Computed values

compound; symmetry; case; theory; result; experiment
MgCd3S3Se; Cm; -; DFT-PBEsol; bulk elastic modulus 57 GPa; -
PbGe2Si2; R3m, no. 160; -; DFT-PBEsol; "C33 122.3 GPa; C44 32.80 GPa; Poisson's ratio (Hill) 0.255; longitudinal sound speed in the polycrystalline material 4.427 km s⁻¹; polycrystalline transverse sound velocity 2.538 km s⁻¹; θ_D from elastic constants 288.1 K"; -
Be4SO3; Amm2, no. 38; (001) biaxial strain, ε = -2%; r2SCAN+D3(BJ); "lowest optical phonon frequency at Γ (imaginary shown as negative) 141.2 1/cm; direction-averaged optical dielectric constant 3.707; directionally averaged long-wavelength refractive index 1.925"; -
CdZn3Se4; P-4m2, no. 115; -; PBEsol+U; calculated direct gap E_g,dir 1.166 eV; CdZn3Se4 (alloy, F-43m): band gap = 2.46 eV (film, 15 K, photoluminescence)